DFT-PBEsol run on Pd2TeSe6 [P-31m, trigonal] finished: unit-cell parameter a = 6.674 Å, c lattice constant = 4.864 Å, mass density = 7.207 g/cc, average nearest-neighbour interatomic distance = 2.580 Å
DFT-r2SCAN run on Zr-Nb-Cu-Sn compound ZrNbCu2Sn4 [Cm, monoclinic], 4 GPa finished: unit-cell parameter a = 17.19 Å, unit-cell edge length b = 5.729 Å, c lattice constant = 9.114 Å, mass density = 8.725 g/cc, average nearest-neighbour interatomic distance = 2.739 Å, shortest Zr nearest-neighbour distance = 2.945 Å
DFT-HSE06 run on BiBaSbB2O7 [R3, rhombohedral] finished: unit-cell parameter a = 5.109 Å, c lattice constant = 22.58 Å, mass density = 5.873 g/cc, average nearest-neighbour interatomic distance = 1.668 Å
DFT-PBEsol run on sodium manganese chloride Na2Mn3Cl8 [R-3m, rhombohedral], spin-parallel state finished: unit-cell parameter a = 7.346 Å, c lattice constant = 19.48 Å, mass density = 2.706 g/cc, average nearest-neighbour interatomic distance = 2.551 Å; vs lab value: Na2Mn3Cl8 (R-3m): a = 7.456, c = 19.591 Å (diffraction)
DFT-PBEsol run on Co2Pt [Cmcm], -2.4% uniaxial strain along [100] finished: unit-cell parameter a = 7.666 Å, unit-cell edge length b = 4.502 Å, c lattice constant = 4.175 Å, mass density = 14.43 g/cc, average nearest-neighbour interatomic distance = 2.521 Å, shortest Co nearest-neighbour distance = 2.521 Å
DFT-HSE06 run on baddeleyite-type TiO2, uniaxial strain ε = +1% along [010] finished: unit-cell parameter a = 4.783 Å, unit-cell edge length b = 4.901 Å, c lattice constant = 5.009 Å, mass density = 4.587 g/cc, average nearest-neighbour interatomic distance = 1.906 Å, shortest O nearest-neighbour distance = 1.868 Å; vs lab value: unstrained TiO2 (akaogiite, P21/c): density = 4.72 g/cm³
DFT-PBEsol run on Ir-Mn-Ag compound IrMn3Ag2 [Pm, monoclinic], biaxial ε∥ = -3%, (001) plane finished: unit-cell parameter a = 4.488 Å, unit-cell edge length b = 4.385 Å, c lattice constant = 4.895 Å, mass density = 11.11 g/cc, average nearest-neighbour interatomic distance = 2.595 Å, shortest Ir nearest-neighbour distance = 2.553 Å
PBE+U run on BaNi2Ge2O8 [P-3] finished: unit-cell parameter a = 5.500 Å, c lattice constant = 8.250 Å
HSE06+D3 run on C4O2S4 [P2_1/c, monoclinic], 0.5 GPa finished: unit-cell parameter a = 3.928 Å, unit-cell edge length b = 10.77 Å, c lattice constant = 8.238 Å, mass density = 2.039 g/cc, average nearest-neighbour interatomic distance = 1.442 Å, shortest O nearest-neighbour distance = 1.210 Å; vs lab value: C4O2S4 (P21/c): a = 3.932, b = 10.886, c = 8.3 Å (on the paper's own axes)
DFT-r2SCAN run on ordered Cd0.25Mg0.75Se0.5Te0.5 [R3m, rhombohedral], 2 GPa finished: unit-cell parameter a = 4.354 Å, c lattice constant = 42.65 Å, mass density = 4.257 g/cc, average nearest-neighbour interatomic distance = 2.618 Å, mean distance d_avg of the 4 nearest atoms from the Mg site = 2.663 Å
DFT-r2SCAN run on strontium chromium iron oxide Sr4CrFeO6 [C2/m, monoclinic] finished: unit-cell parameter a = 5.274 Å, unit-cell edge length b = 12.96 Å, c lattice constant = 5.273 Å, mass density = 5.133 g/cc, average nearest-neighbour interatomic distance = 2.163 Å, lattice parameter β (conventional cell) = 95.65 degrees
DFT-r2SCAN run on scandium nickel germanide Sc2Ni2Ge3 [Cmcm, orthorhombic], biaxial ε∥ = -1%, (001) plane finished: unit-cell parameter a = 3.895 Å, unit-cell edge length b = 16.86 Å, c lattice constant = 6.608 Å, mass density = 6.508 g/cc, average nearest-neighbour interatomic distance = 2.468 Å, shortest Ni nearest-neighbour distance = 2.330 Å
DFT-r2SCAN run on Ru2CaS5O [Cm, monoclinic], uniaxial strain ε = -2% along [100] finished: unit-cell parameter a = 6.185 Å, unit-cell edge length b = 10.73 Å, c lattice constant = 4.499 Å, mass density = 4.657 g/cc, average nearest-neighbour interatomic distance = 2.152 Å, shortest Ca nearest-neighbour distance = 2.216 Å
DFT-r2SCAN run on V2MoO8 [Cmm2] finished: unit-cell parameter a = 3.655 Å, unit-cell edge length b = 19.21 Å, c lattice constant = 4.072 Å, mass density = 3.784 g/cc, average nearest-neighbour interatomic distance = 1.729 Å, shortest V nearest-neighbour distance = 1.599 Å; vs lab value: a = 3.62, b = 19.4, c = 4.13 Å (diffraction, on the paper's own axes)
DFT-PBEsol run on CsScMnI6 [P312], -3% biaxial strain in the (0001) plane finished: unit-cell parameter a = 7.098 Å, c lattice constant = 9.031 Å, mass density = 4.190 g/cc, average nearest-neighbour interatomic distance = 2.941 Å, shortest Mn nearest-neighbour distance = 2.834 Å, longest center-to-vertex distance in the Mn coordination polyhedron = 2.834 Å
DFT-PBEsol run on lithium oxide Li2O [P4_2/mnm, tetragonal] finished: unit-cell parameter a = 4.288 Å, c lattice constant = 3.065 Å, mass density = 1.761 g/cc, average nearest-neighbour interatomic distance = 1.890 Å; vs lab value: Li2O (Fm-3m): density = 2.013 g/cm³ (given as specific gravity)
DFT-r2SCAN run on SrSbAsO6 [P-31m] finished: unit-cell parameter a = 5.081 Å, c lattice constant = 10.92 Å, mass density = 5.174 g/cc, average nearest-neighbour interatomic distance = 1.990 Å
DFT-PBEsol run on Zn-Ni-Cu-Ag compound Zn2Ni12CuAg [Cmmm, orthorhombic], biaxial ε∥ = -0.75%, (001) plane finished: unit-cell parameter a = 6.943 Å, unit-cell edge length b = 10.03 Å, c lattice constant = 5.060 Å, mass density = 9.488 g/cc, average nearest-neighbour interatomic distance = 2.428 Å, shortest Ni nearest-neighbour distance = 2.395 Å
r2SCAN+D3(BJ) run on CH3N3O2S [P-1, triclinic], 0.5 GPa finished: unit-cell parameter a = 5.547 Å, unit-cell edge length b = 5.855 Å, c lattice constant = 7.345 Å, mass density = 1.875 g/cc, average nearest-neighbour interatomic distance = 1.214 Å, shortest O nearest-neighbour distance = 1.434 Å; vs lab value: CH3N3O2S (P-1): a = 5.624, b = 5.95, c = 7.633 Å (single crystal, 120 K, single-crystal X-ray diffraction, on the paper's own axes)
DFT-r2SCAN run on SnTiSe4 [P-42c], at 1.5 GPa finished: unit-cell parameter a = 5.638 Å, c lattice constant = 10.61 Å, mass density = 4.751 g/cc, average nearest-neighbour interatomic distance = 2.418 Å, shortest Se nearest-neighbour distance = 2.394 Å, longest center-to-vertex distance in the Se coordination polyhedron = 2.540 Å
DFT-HSE06 run on copper cadmium oxide Cu2CdO4 [I4_1/a, tetragonal], biaxial ε∥ = -1.5%, (001) plane finished: unit-cell parameter a = 5.612 Å, c lattice constant = 9.394 Å, mass density = 6.812 g/cc, average nearest-neighbour interatomic distance = 1.901 Å, shortest Cu nearest-neighbour distance = 1.819 Å, longest center-to-vertex distance in the Cu coordination polyhedron = 1.825 Å
HSE06+D3 run on CH3F2NOS [P-1, triclinic], biaxial ε∥ = -2%, (100) plane finished: unit-cell parameter a = 5.222 Å, unit-cell edge length b = 6.116 Å, c lattice constant = 6.869 Å, mass density = 1.900 g/cc, average nearest-neighbour interatomic distance = 1.302 Å, shortest N nearest-neighbour distance = 1.447 Å; vs lab value: CH3F2NOS (P-1): a = 5.22, b = 6.383, c = 7.041 Å (single crystal, 140 K, single-crystal X-ray diffraction, on the paper's own axes)
DFT-PBEsol run on Pt4Ce3Ge2Si2 [Immm, orthorhombic], 3 GPa finished: unit-cell parameter a = 3.936 Å, unit-cell edge length b = 4.166 Å, c lattice constant = 24.99 Å, mass density = 11.36 g/cc, average nearest-neighbour interatomic distance = 2.582 Å, shortest Ge nearest-neighbour distance = 2.436 Å
r2SCAN+D3(BJ) run on NbHf2S3Te3 [P3m1, trigonal], biaxial ε∥ = -2%, (0001) plane finished: unit-cell parameter a = 3.607 Å, c lattice constant = 19.32 Å, mass density = 7.086 g/cc, average nearest-neighbour interatomic distance = 2.652 Å, shortest Nb nearest-neighbour distance = 2.491 Å, longest center-to-vertex distance in the Nb coordination polyhedron = 2.491 Å
DFT-r2SCAN run on Nb-Mo-Ag-Cu compound Nb2Mo2AgCu3 [P4mm, tetragonal] finished: unit-cell parameter a = 3.270 Å, c lattice constant = 11.40 Å, mass density = 9.209 g/cc, average nearest-neighbour interatomic distance = 2.646 Å, shortest Mo nearest-neighbour distance = 2.622 Å, longest center-to-vertex distance in the Mo coordination polyhedron = 3.270 Å
DFT-r2SCAN run on SrCuBi [P-6m2] finished: unit-cell parameter a = 4.579 Å, c lattice constant = 4.639 Å, mass density = 7.100 g/cc, average nearest-neighbour interatomic distance = 2.935 Å
DFT-r2SCAN run on ordered Sc0.75In0.25N [C2/c, monoclinic], biaxial ε∥ = +3%, (001) plane finished: unit-cell parameter a = 11.45 Å, unit-cell edge length b = 6.633 Å, c lattice constant = 5.532 Å, mass density = 5.149 g/cc, average nearest-neighbour interatomic distance = 2.266 Å, shortest N nearest-neighbour distance = 2.240 Å
HSE06+D3 run on C7H8S [P2_1, monoclinic], 4 GPa finished: unit-cell parameter a = 5.255 Å, unit-cell edge length b = 4.605 Å, c lattice constant = 11.24 Å, mass density = 1.524 g/cc, average nearest-neighbour interatomic distance = 1.134 Å, shortest H nearest-neighbour distance = 1.076 Å
r2SCAN+D3(BJ) run on magnesium gold fluoride MgAu2F12 [P-4m2, tetragonal], 1 GPa finished: unit-cell parameter a = 5.875 Å, c lattice constant = 6.299 Å, mass density = 4.935 g/cc, average nearest-neighbour interatomic distance = 1.943 Å, shortest F nearest-neighbour distance = 1.900 Å, longest center-to-vertex distance in the F coordination polyhedron = 1.930 Å
DFT-r2SCAN run on RuPtCu2Al2 [Fmm2] finished: unit-cell parameter a = 4.843 Å, unit-cell edge length b = 9.441 Å, c lattice constant = 7.316 Å, mass density = 9.476 g/cc, average nearest-neighbour interatomic distance = 2.492 Å
HSE06+D3 run on zirconium sulfide ZrS2 [P6_3mc, hexagonal] finished: unit-cell parameter a = 3.663 Å, c lattice constant = 12.13 Å, mass density = 3.661 g/cc, average nearest-neighbour interatomic distance = 2.556 Å, shortest Zr nearest-neighbour distance = 2.556 Å, longest center-to-vertex distance in the Zr coordination polyhedron = 2.556 Å; vs lab value: ZrS2 (P-3m1): density = 3.82 g/cm³ (pycnometry)
DFT-r2SCAN run on Ti-Co-Zn compound Ti4CoZn3 [P4/mmm, tetragonal] finished: unit-cell parameter a = 3.047 Å, c lattice constant = 12.58 Å, mass density = 6.350 g/cc, average nearest-neighbour interatomic distance = 2.653 Å